DFT results

Compound, Symmetry, System, Functional, Remark, Result, measured
trigonal LiAlS2 (lithium aluminum disulfide), No. 156, -3% equibiaxial strain in (0001), WC, -, minimum optical phonon frequency ω_min at the Γ point (imaginary modes negative) 63.92 cm-1, -
MgCdAlGa3S8, R3m, -, MACE-MPA-0 (machine-learned potential), -, minimum optical phonon frequency ω_min at the Γ point (imaginary modes negative) 62.84 cm-1, -
GaIn2SbAs2, I-4m2, -, PBE, -, minimum optical phonon frequency ω_min at the Γ point (imaginary modes negative) 40.15 cm-1, -
beta-quartz silica, -, -0.5% strain applied along the [0001] axis, non-SCC DFTB (tight binding), -, minimum optical phonon frequency ω_min at the Γ point (imaginary modes negative) -55.34 cm-1, -
wurtzite gallium nitride, No. 186, -1% equibiaxial strain in (0001), r²SCAN, -, minimum optical phonon frequency ω_min at the Γ point (imaginary modes negative) 141.1 cm-1; ⟨ε∞⟩ 5.371; static refractive index n(0) averaged over directions 2.317, "unstrained GaN (hexagonal, P63mc): electronic permittivity 5.35 (298 K), refractive index 2.33 (at 1240 nm, at 1 eV)"
trigonal InGaYN3, No. 156, -, r2SCAN+rVV10, -, minimum optical phonon frequency ω_min at the Γ point (imaginary modes negative) 77.63 cm-1, -
CuAu-ordered GaP0.5As0.5, -, -, PET-OMAD-S (machine-learned potential), -, minimum optical phonon frequency ω_min at the Γ point (imaginary modes negative) 83.12 cm-1, -
tetragonal LaTeCl, No. 129, "-3.6% uniaxial deformation along [110], cell otherwise fixed", PET-OMat-S (machine-learned potential), -, minimum optical phonon frequency ω_min at the Γ point (imaginary modes negative) 58.75 cm-1, -
trigonal MoTi4CAs4, No. 156, -, PET-OMat-S (machine-learned potential), -, minimum optical phonon frequency ω_min at the Γ point (imaginary modes negative) 61.35 cm-1, -
hcp Ru, P63/mmc, -, PBE, -, minimum optical phonon frequency ω_min at the Γ point (imaginary modes negative) 189.2 cm-1, -
tetragonal Nb3HfO8, No. 121, -, SevenNet-l3i5 (machine-learned potential), -, minimum optical phonon frequency ω_min at the Γ point (imaginary modes negative) -82.11 cm-1, -
Pb4Sn3Se7, R3m, -, MACE-MPA-0 (machine-learned potential), -, minimum optical phonon frequency ω_min at the Γ point (imaginary modes negative) 23.12 cm-1, -
rhombohedral LiNbO3 (lithium niobate), No. 160, -, PBEsol, -, minimum optical phonon frequency ω_min at the Γ point (imaginary modes negative) 142.0 cm-1, -
TiMo5N6, C2/m, -, PET-OMAD-S (machine-learned potential), -, minimum optical phonon frequency ω_min at the Γ point (imaginary modes negative) 148.7 cm-1, -
tetragonal ZrGeSi2Se8, No. 82, -, MACE-MPA-0 (machine-learned potential), -, minimum optical phonon frequency ω_min at the Γ point (imaginary modes negative) 26.63 cm-1, -
LuF3, P-3m1, +1.2% biaxial strain in the (0001) plane, PBE, -, minimum optical phonon frequency ω_min at the Γ point (imaginary modes negative) 125.8 cm-1; ⟨ε∞⟩ 2.349; static refractive index n(0) averaged over directions 1.533; birefringence (ne − no) -0.010, "unstrained LuF3 (Pnma): electronic permittivity 2.453 (along c, 295 K, polarized infrared reflectance), refractive index 1.525 (at 589 nm)"
hexagonal SrGa2 (strontium digallide), No. 191, +1.6% strain applied along the [1-100] axis, PBEsol, -, minimum optical phonon frequency ω_min at the Γ point (imaginary modes negative) 70.70 cm-1, -
tetragonal PbSnBa2O6, No. 123, -, MACE-MPA-0 (machine-learned potential), -, minimum optical phonon frequency ω_min at the Γ point (imaginary modes negative) 69.22 cm-1, -
tetragonal ZrSiTe (zirconium silicon telluride), No. 129, -2% strain applied along the [110] axis, r2SCAN+rVV10, doubtful: it relaxed to a cell whose proportions differ from the given one's by over 8%, minimum optical phonon frequency ω_min at the Γ point (imaginary modes negative) 71.79 cm-1, -
hexagonal LuH2Cl, No. 191, -, PBEsol, -, minimum optical phonon frequency ω_min at the Γ point (imaginary modes negative) 12.93 cm-1, -
Hf2V2Si3Ge, Pm, -, SevenNet-l3i5 (machine-learned potential), -, minimum optical phonon frequency ω_min at the Γ point (imaginary modes negative) 91.41 cm-1, -
tellurium-I, -, -, PBEsol, -, minimum optical phonon frequency ω_min at the Γ point (imaginary modes negative) 81.41 cm-1, -
YSc2Al2N5, R-3m, -, PET-OMat-S (machine-learned potential), -, minimum optical phonon frequency ω_min at the Γ point (imaginary modes negative) 91.55 cm-1, -
WMoS4, P-6m2, "+2.4% biaxial strain in the (0001) plane, other dimensions held", PBE+D3(BJ), -, minimum optical phonon frequency ω_min at the Γ point (imaginary modes negative) 29.43 cm-1, -